{"formula": "MnCoAl2", "sg": "P4/mmm, no. 123", "xc": "PBEsol", "near-Fermi-level density of states (DOS, window half-width ≈ 0.4 eV) [states/eV per atom]": 0.737, "spin polarisation near the Fermi level [%]": -52.98, "highest spin moment of any atom [μB]": 1.675}
{"formula": "SiGeO4", "sg": "Pnc2", "case": "neutral Ge-on-Si antisite, 24-atom cell", "xc": "r²SCAN", "computed maximum gap around the Fermi energy [eV]": 4.128, "computed energy gap between occupied and unoccupied states [eV]": 4.128}
{"formula": "rock-salt YSb", "case": "tin at the antimony position (SnSb), 25% Sn", "xc": "PBEsol", "near-Fermi-level density of states (DOS, window half-width ≈ 0.4 eV) [states/eV per atom]": 0.348}
{"formula": "ordered NbS0.5Se1.5", "sg": "P-6m2, no. 187", "xc": "optB88-vdW", "remark": "doubtful", "near-Fermi-level density of states (DOS, window half-width ≈ 0.4 eV) [states/eV per atom]": 0.724}
{"formula": "cubic ScN (0 0 1) surface", "case": "15.7 Å film", "xc": "PBE", "WF [eV]": 3.56}
{"formula": "Bi2O2Se (1 0 1) surface", "sg": "I4/mmm, no. 139", "case": "11.0 Å film", "xc": "LDA", "ionization potential [eV]": 4.80, "experimental value": "Bi2O2Se (I4/mmm): ionisation energy = 5.1 eV (n-type, valence band level)"}
{"formula": "stishovite (SiO2)", "sg": "P42/mnm, no. 136", "xc": "r²SCAN", "cell parameter a [angstrom]": 4.183, "c lattice constant [angstrom]": 2.673, "theoretical density [g/cm3]": 4.266, "mean nearest-neighbor separation [angstrom]": 1.762, "shortest interatomic contact [angstrom]": 1.762, "experimental value": "a = 4.18, c = 2.65 Å (stishovite, 298 K), density = 4.287 g/cm³ (stishovite)"}
{"formula": "CoWP (0 0 1) surface", "sg": "Pnma, no. 62", "case": "10.1 Å film", "xc": "PBE", "WF [eV]": 4.33}
{"formula": "CdZn2O3", "sg": "Cm, no. 8", "case": "manganese at the zinc position (MnZn) (site 4 of 4), 25% Mn", "xc": "r²SCAN", "cell parameter a [angstrom]": 12.35, "lattice parameter b [angstrom]": 3.358, "c lattice constant [angstrom]": 8.048, "⟨d⟩ from the doped site to its 4 NNs [angstrom]": 2.031, "volume change per atom [%]": 1.894}
{"formula": "SnSi3", "sg": "P-4m2", "case": "As substituting for Sn, 1 in 8", "xc": "r²SCAN", "cell parameter a [angstrom]": 4.002, "c lattice constant [angstrom]": 5.740, "⟨d⟩ from the doped site to its 4 NNs [angstrom]": 2.447, "volume change per atom [%]": -1.722}
{"formula": "ordered Sn0.5Ge0.5O2 (0 1 0) surface", "sg": "Cmmm, no. 65", "case": "10.0 Å film", "xc": "PBE+D3", "γ_surf [J/m2]": 1.27}
{"formula": "BaSrNb2O6", "sg": "P4/mmm", "case": "neutral O vacancy (site 3 of 3), 30-atom cell, from the pure elements", "xc": "MACE-MPA-0 (machine-learned potential)", "formation energy [eV]": 5.72}
{"formula": "Li3Al2GaO6", "sg": "C2/m, no. 12", "xc": "PBE0@PBE", "computed band-gap energy [eV]": 7.47}
{"formula": "ZrSi7C8", "sg": "P3m1", "xc": "PET-OMat-S (machine-learned potential)", "GH [GPa]": 133.0, "Hill-averaged Young's modulus [GPa]": 324.2, "highest Γ-point phonon frequency of the simulation cell [cm^-1]": 848.6}
{"formula": "AlNbO4", "sg": "Cmmm, no. 65", "case": "nitrogen at the oxygen position (NO) (next to 1 Al and 2 Nb), 1 in 16", "xc": "PBE", "remark": "doubtful: it includes the strain energy of another functional's geometry", "energy of substitution [eV]": 4.54}
{"formula": "TiWC2", "sg": "R-3m", "case": "(11-20) surface, 6.0 Å film", "xc": "revPBE", "WF [eV]": 4.05}
{"formula": "ordered Ge1.5Si1.5N4", "sg": "P-6, no. 174", "xc": "HSE06", "computed maximum gap around the Fermi energy [eV]": 4.680, "computed energy gap between occupied and unoccupied states [eV]": 4.680}
{"formula": "MnCoPdNi (1 1 0) surface", "sg": "Pmm2, no. 25", "case": "4.3 Å film", "xc": "AM05", "γ_surf [J/m2]": 2.16}
{"formula": "WFeCo2Sb2", "sg": "Pmma, no. 51", "case": "neutral antimony-site vacancy (VSb) (next to 5 Co, 4 Fe and 2 W), 24-atom cell, from the pure elements", "xc": "PBEsol", "formation energy [eV]": 0.04}
{"formula": "CdP2", "sg": "Pna21", "case": "(010) surface, 5.5 Å film", "xc": "HSE06@PBE", "ionization potential [eV]": 4.84}
{"formula": "Hf2CN", "sg": "P-1", "case": "B substituting for C, 1 in 8", "xc": "r²SCAN", "energy of substitution [eV]": 0.94}
{"formula": "CoFe", "sg": "P-6m2", "case": "(11-20) surface, 6.1 Å film", "xc": "PBEsol", "mean nearest-neighbor separation [angstrom]": 2.325, "slab thickness between the outermost nuclei [angstrom]": 5.398, "shortest interatomic contact [angstrom]": 2.293}
{"formula": "PdNiSi2", "sg": "Pmc21", "case": "neutral O interstitial, 32-atom cell, from the pure elements", "xc": "PBE", "formation energy [eV]": 0.11}
{"formula": "ordered Hf0.5Ti0.5Si (1 0 0) surface", "sg": "Pmn21, no. 31", "case": "3.7 Å film", "xc": "PBE", "WF [eV]": 4.13}
{"formula": "LiGaAsI", "sg": "R3m, no. 160", "xc": "PBE+D3", "electron band mass [m₀]": 0.07}
{"formula": "Al2B2P3N", "sg": "P3m1, no. 156", "xc": "PBE", "theoretical density [g/cm3]": 2.764, "mean nearest-neighbor separation [angstrom]": 1.932, "cell parameter a [angstrom]": 3.333, "c lattice constant [angstrom]": 11.40, "average distance from N to the nearest atom [angstrom]": 1.585, "average distance from P to the nearest atom [angstrom]": 2.024}
{"formula": "YAlO3", "sg": "R-3c, no. 167", "xc": "PBEsol", "formation energy per atom [eV atom⁻¹]": -3.40, "experimental value": "YAlO3 (perovskite, Pnma): formation enthalpy = -1813.4 kJ/mol, or -3.7589 eV/atom (298 K)"}
{"formula": "BN", "sg": "P-6m2, no. 187", "xc": "rev-vdW-DF2", "remark": "doubtful", "mh* (harmonic average over directions) [m₀]": 0.938}
{"formula": "NiCo2S4", "sg": "I41/amd, no. 141", "case": "platinum at the nickel position (PtNi), 1 in 4", "xc": "PBEsol", "energy of substitution [eV]": 0.66}
{"formula": "NaCl-type NaBr (1 1 0) surface", "case": "4.2 Å film", "xc": "PBEsol", "γ_surf [J/m2]": 0.25, "experimental value": "NaBr (Fm-3m): surface energy = 0.178 J/m² ((001) face, extrapolated to 0 K, cleavage or contact angle)"}
{"formula": "NiAs-type CrTe (11-20) surface", "sg": "P63/mmc, no. 194", "case": "6.1 Å film", "xc": "r²SCAN", "remark": "doubtful: it includes the strain energy of another functional's geometry", "γ_surf [J/m2]": 0.53}
{"formula": "alpha-GaPO4", "sg": "P3121", "xc": "MACE-MPA-0 (machine-learned potential)", "mean atomic volume [Å3/atom]": 13.8, "experimental value": "volume = 12.60 Å³/atom (173 K, diffraction)"}